Benchmark for SrZrSi2O7 (P21/c)

Volume
- calculated, r2SCAN: 13.39 Å³/atom
- calculated, r2SCAN+rVV10: 13.25 Å³/atom
- calculated, PBE0: 13.4 Å³/atom
- lab: 13.28 Å³/atom (295 K, diffraction)